Task: estimate the r2SCAN+rVV10 result for C16H15NO4S [P-1].
Answer: volume 9 Å³ per atom

Q: What does r2SCAN meta-GGA give for RaSrF4 [I41/amd]?
A: The volume is 19 Å³ per atom.

Task: estimate the r2SCAN+U result for K$_{2}$Fe$_{2}$O(BO$_{3}$)$_{2}$ [P321].
Answer: volume 15 Å³ per atom
Measurements on K2Fe2O(BO3)2 (P321) find a volume of 14.46 Å³/atom (93 K, diffraction).

Task: estimate the r2SCAN+U result for CuP$_{2}$TeO$_{8}$ [P2$_{1}$/m].
Answer: volume 13 Å³ per atom

Task: estimate the r2SCAN+rVV10 result for Cs2USe3 [Cmcm].
Answer: volume 40 Å³ per atom

Task: estimate the r2SCAN meta-GGA result for KNa(O$_{2}$)$_{3}$ [P$\bar{1}$].
Answer: volume 14 Å³ per atom

Task: estimate the r2SCAN meta-GGA result for ZrRh7 [Fm-3m].
Answer: volume 14 Å³ per atom

Task: estimate the r2SCAN meta-GGA result for Sc3Cu2 [P4/mmm].
Answer: volume 19 Å³ per atom

Task: estimate the r2SCAN+U+rVV10 result for Mn$_{5}$SnBr$_{12}$ [C2/m].
Answer: volume 28 Å³ per atom

Q: What does r2SCAN meta-GGA give for CaNi$_{4}$Ge$_{2}$ [P4$_{2}$/mnm]?
A: The volume is 14 Å³ per atom.

Task: estimate the r2SCAN meta-GGA result for Fe$_{21}$Al$_{2}$B$_{6}$ [Fm$\bar{3}$m].
Answer: volume 10 Å³ per atom

Q: What does r2SCAN meta-GGA give for Sc$_{2}$CrIr$_{5}$B$_{2}$ [P4/mbm]?
A: The volume is 13 Å³ per atom.

Q: What does r2SCAN meta-GGA give for TiFe$_{2}$B$_{4}$ [Immm]?
A: The volume is 8 Å³ per atom.

Task: estimate the r2SCAN meta-GGA result for Zr2TaCo2 [Immm].
Answer: volume 17 Å³ per atom

Task: estimate the r2SCAN+U result for FeAuO3 [C2/m].
Answer: volume 12 Å³ per atom

Task: estimate the r2SCAN+rVV10 result for Na$_{3}$LaY$_{2}$Te$_{6}$ [C2/m].
Answer: volume 32 Å³ per atom

Task: estimate the r2SCAN meta-GGA result for Co$_{5}$Al [C2/m].
Answer: volume 11 Å³ per atom

Q: What does r2SCAN+rVV10 give for C$_{15}$H$_{14}$N$_{2}$O$_{5}$W [P2$_{1}$]?
A: The volume is 11 Å³ per atom.

Task: estimate the r2SCAN meta-GGA result for Ca2Pd4InSn [P-3m1].
Answer: volume 21 Å³ per atom

Q: What does r2SCAN meta-GGA give for YAu6Ga [C2/m]?
A: The volume is 18 Å³ per atom.

Q: What does r2SCAN+U give for Ra$_{2}$CoB$_{6}$O$_{12}$ [R$\bar{3}$]?
A: The volume is 12 Å³ per atom.

Task: estimate the r2SCAN meta-GGA result for SrPdCuSbAs [P4/nmm].
Answer: volume 21 Å³ per atom

Q: What does r2SCAN meta-GGA give for Ni9Cu2Ga [P4/mmm]?
A: The volume is 11 Å³ per atom.

Task: estimate the r2SCAN meta-GGA result for Li3CaReN3 [R-3].
Answer: volume 12 Å³ per atom

Q: What does r2SCAN meta-GGA give for SrMgPdZn$_{2}$ [Imm2]?
A: The volume is 21 Å³ per atom.

Task: estimate the r2SCAN+rVV10 result for (O$_{2}$)Pd$_{2}$(HF)$_{2}$(HF$_{2}$)F$_{8}$ [P$\bar{1}$].
Answer: volume 11 Å³ per atom

Q: What does r2SCAN meta-GGA give for Hf$_{6}$RhTe$_{2}$ [P$\bar{6}$2m]?
A: The volume is 21 Å³ per atom.

Task: estimate the r2SCAN meta-GGA result for NaCa$_{6}$TiSi$_{4}$O$_{16}$(O$_{2}$) [P$\bar{1}$].
Answer: volume 13 Å³ per atom
In the lab, NaCa6TiSi4O16(O2) (P-1) shows a volume of 13.02 Å³/atom (diffraction).

Task: estimate the r2SCAN+rVV10 result for C16H11BrCl2O2 [P-1].
Answer: volume 11 Å³ per atom

Q: What does r2SCAN+U give for Co2IO6 [P2/m]?
A: The volume is 11 Å³ per atom.

Q: What does r2SCAN meta-GGA give for Na2Mo2O7 [P-1]?
A: The volume is 17 Å³ per atom.

Q: What does r2SCAN+rVV10 give for Li(N$_{2}$H$_{4}$)$_{2}$(BH$_{4}$) [Pca2$_{1}$]?
A: The volume is 8 Å³ per atom.
In the lab, it shows a volume of 8.31 Å³/atom (298 K, diffraction).